DFT results

## Sr2AuGe3 (Fmmm)
PBEsol, harmonic results
lowest non-acoustic phonon frequency at Γ using the PBEsol functional (negative values denote imaginary modes): -49 cm⁻¹
PBEsol wavenumber of the highest mode at q = 0 with no LO-TO correction: 256 cm⁻¹
minimum phonon wavenumber over wave vectors that double the unit cell (DFT-PBEsol, negative when imaginary): -48 cm⁻¹
GGA-PBEsol frequency of the leading phonon instability (negative, 0 if absent): -49 cm⁻¹
maximum phonon frequency (PBEsol): 262 cm⁻¹

## Li2NiMnTi2O8 (C2/m)
PBEsol, harmonic results
lowest non-acoustic phonon frequency at Γ using the PBEsol functional (negative values denote imaginary modes): -44 cm⁻¹
PBEsol wavenumber of the highest mode at q = 0 with no LO-TO correction: 646 cm⁻¹
minimum phonon wavenumber over wave vectors that double the unit cell (DFT-PBEsol, negative when imaginary): -54 cm⁻¹
GGA-PBEsol frequency of the leading phonon instability (negative, 0 if absent): -54 cm⁻¹
maximum phonon frequency (PBEsol): 676 cm⁻¹

## MnFe4Si3 (Amm2)
PBEsol, harmonic results
lowest non-acoustic phonon frequency at Γ using the PBEsol functional (negative values denote imaginary modes): 116 cm⁻¹
PBEsol wavenumber of the highest mode at q = 0 with no LO-TO correction: 497 cm⁻¹
minimum phonon wavenumber over wave vectors that double the unit cell (DFT-PBEsol, negative when imaginary): 79 cm⁻¹
GGA-PBEsol frequency of the leading phonon instability (negative, 0 if absent): 0 cm⁻¹
maximum phonon frequency (PBEsol): 497 cm⁻¹
average phonon frequency (PBEsol): 265 cm⁻¹

## α-manganese(II) molybdate
PBEsol, harmonic results
lowest non-acoustic phonon frequency at Γ using the PBEsol functional (negative values denote imaginary modes): 19 cm⁻¹
PBEsol wavenumber of the highest mode at q = 0 with no LO-TO correction: 890 cm⁻¹
minimum phonon wavenumber over wave vectors that double the unit cell (DFT-PBEsol, negative when imaginary): -38 cm⁻¹
GGA-PBEsol frequency of the leading phonon instability (negative, 0 if absent): -38 cm⁻¹
maximum phonon frequency (PBEsol): 929 cm⁻¹
experiment: highest zone-centre phonon 944 cm⁻¹ (powder, Raman spectroscopy)

## Zr5Ga2C3 (R-3m), element: Ga
PBEsol, harmonic results
lowest non-acoustic phonon frequency at Γ using the PBEsol functional (negative values denote imaginary modes): 61 cm⁻¹
PBEsol wavenumber of the highest mode at q = 0 with no LO-TO correction: 600 cm⁻¹
minimum phonon wavenumber over wave vectors that double the unit cell (DFT-PBEsol, negative when imaginary): 35 cm⁻¹
GGA-PBEsol frequency of the leading phonon instability (negative, 0 if absent): 0 cm⁻¹
maximum phonon frequency (PBEsol): 631 cm⁻¹
average phonon frequency (PBEsol): 290 cm⁻¹